Cs5Cl3Br2 (Cmmm), +1% uniaxial strain along [010] by PBE0@PBE → theoretical minimum direct energy gap 6.807 eV
ordered Cs0.5Rb0.5SrI3 (P4/mmm, No. 123), P = 2 GPa by GGA-PBEsol → lattice parameter along the a axis 6.114 Å, length of lattice vector c 12.23 Å, D_calc 4.197 g/cm^3, average nearest-neighbour interatomic distance 3.308 Å
cubic PbTiO3 by HSE03 → theoretical band gap 2.48 eV
Ti3SiSe8 (C2/m, No. 12), under biaxial strain of -1.6% in the (100) plane by PET-OMat-S (machine-learned potential) → total energy per atom referenced to zero strain 3.977 meV atom⁻¹, ⟨σ∥⟩ (tension positive) -1.870 GPa
cinnabar (HgS) (P3221, No. 154), under biaxial strain of -3% in the (0001) plane by LDA → conduction-band effective mass 0.72 mₑ [lab value: unstrained HgS (zinc blende, F-43m): electron mass = 0.05 m_e]
cementite-type Ni3C, uniaxial strain ∥ [001]: +3.6%, transverse dimensions constant by PET-MAD-S 1.6 (machine-learned potential) → total energy per atom referenced to zero strain 11.39 meV atom⁻¹, σ (uniaxial, tension positive) 10.79 GPa
brannerite-type ZnV2O6 (C2/m), -3.6% uniaxial strain along [010] by r²SCAN → cell volume per atom 11.2 Å^3/atom [lab value: unstrained ZnV2O6 (C2): volume = 11.07 Å³/atom (diffraction)]
rhombohedral CsGeCl3 (R3m), -0.75% biaxial strain in the (0001) plane by HSE06@PBE → theoretical minimum direct energy gap 2.722 eV